First-principles data

Formula	Symmetry	System	Functional	Remark	Result	lab value
Al$_4$N$_5$Y	I4/m	-	PBEsol	-	density 4.558 g/cm³; mean distance to the nearest neighbour 1.981 Å; lattice constant a 6.629 Å; lattice constant c 4.424 Å; mean distance from Al to its 6 nearest neighbours 2.112 Å	-
rutile stannic oxide	P4$_2$/mnm	under +2% of biaxial strain in the (001) plane	HSE06@PBE	-	computed widest gap near the Fermi level 2.551 eV; computed gap between filled and empty levels 2.551 eV	unstrained SnO2 (P42/mnm): band gap = 3.6 eV (300 K, optical)
Cr$_2$NaS$_4$ (110) surface	P2/m	11.9 Å film	PBE	-	work function 4.9 eV	-
ZnSnSb$_2$ (zinc tin antimonide)	I-42d	(110) surface plane, 8.8 Å film	PBE	-	ionization energy 4.5 eV	-
CdSb$_2$Sn	P3m1	-	PBEsol	-	volume 34 Å³/atom	-
TlGaSe$_2$ (thallium gallium diselenide)	I4/mcm	(100) surface plane, 7.8 Å film	HSE06@PBE	-	electron affinity 4.8 eV	-
LiCuHgI4	P222	-	PBEsol	-	volume 34 Å³/atom	-
Ge$_2$PbSi	R3m	-	MACE-MPA-0 (machine-learned potential)	without LO-TO splitting	top optical phonon 306 cm-1	-
PdF$_4$ (palladium tetrafluoride)	I4$_1$md	(100) surface plane, 9.9 Å film	PBEsol	-	surface energy 0.6 J/m2	-
AlInO$_6$ScY	R3	-	HSE06	-	computed widest gap near the Fermi level 5.112 eV; computed gap between filled and empty levels 5.112 eV	-
In2TeSe	R3m	sheet, 3 layers	HSE06@PBE	doubtful	electron affinity 4.1 eV	-
Ag$_2$MgZn$_3$	Cmcm	-	PET-OMAD-S (machine-learned potential)	-	energy of formation 0.0 eV/atom	-
CuAu-ordered AlGaN$_2$	-	Zn$_{Al}$ defect, 1 in 8	PBEsol	doubtful	net spin moment of the cell 0.339 μB; largest spin moment on one atom 0.038 μB	-
Pb$_2$ZrTiO$_6$ (PZT 50/50)	I4mm	-	PBE	doubtful	density 7.663 g/cm³; lattice constant c 8.659 Å; mean distance from Ti to its nearest neighbour 1.803 Å; mean distance from Zr to its nearest neighbour 1.931 Å	-
thortveitite (scandium disilicate)	-	(110) surface plane, 10.2 Å film	PBE	doubtful: it includes the strain energy of another functional's geometry	surface energy 0.8 J/m2	-
KNaLa2Ti4O12	Imm2	-	RPBE	doubtful	mean electron mass 0.97 m_e	-